Computed values

| Formula | Symmetry | Case | experiment | Theory | Cell volume per atom [Å^3/atom] |
|---|---|---|---|---|---|
| monoclinic MoZrHf₂C₄ | C2/m | - | - | PET-OMat-S (machine-learned potential) | 12 |
| B2 RuHf | - | - | volume = 16.77 Å³/atom (diffraction) | PBEsol | 16 |
| tetragonal Lu₄Sb₂O | I4/mmm | - | - | PBE | 23 |
| monoclinic Fe₂OS | C2/m | - | - | PBEsol | 11 |
| hexagonal La2O3 | P-3m1 | - | La2O3 (Ia-3): volume = 18.62 Å³/atom (diffraction) | MACE-MPA-0 (machine-learned potential) | 17 |
| orthorhombic NbTiSi₄ | F222 | - | - | PBE | 14 |
| cubic V₃NbC₄ | Pm3̄m | - | - | PET-OMat-S (machine-learned potential) | 10 |
| GePb2C2Sn | P3m1 | - | - | PET-MAD-S 1.6 (machine-learned potential) | 22 |
| trigonal Mo₄Ta₂CN₅ | P3m1 | -1% isotropic strain within the (0001) plane | - | PBE | 10 |
| WSnS4 | Imma | +0.5% uniaxial strain along [010] | - | r²SCAN | 23 |
| TaNbC2 | P-6m2 | at 20 GPa | - | r²SCAN | 12 |
| rhombohedral Al₄NPAs₂ | R3m | under 3 GPa pressure | - | PET-OMAD-S (machine-learned potential) | 18 |
| orthorhombic InB₇N₈ | Amm2 | - | - | rev-vdW-DF2 | 10 |
| hexagonal ordered FeSe₀.₂₅Te₀.₇₅ | P6̄m2 | - | - | PBEsol | 17 |
| α-Ti | P63/mmc | - | volume = 17.66 Å³/atom (diffraction) | PBEsol | 17 |
| monoclinic ordered Mg₀.₅Zn₀.₅Cl₂ | P2/m | - | - | MACE-MPA-0+D3(BJ) (machine-learned potential) | 22 |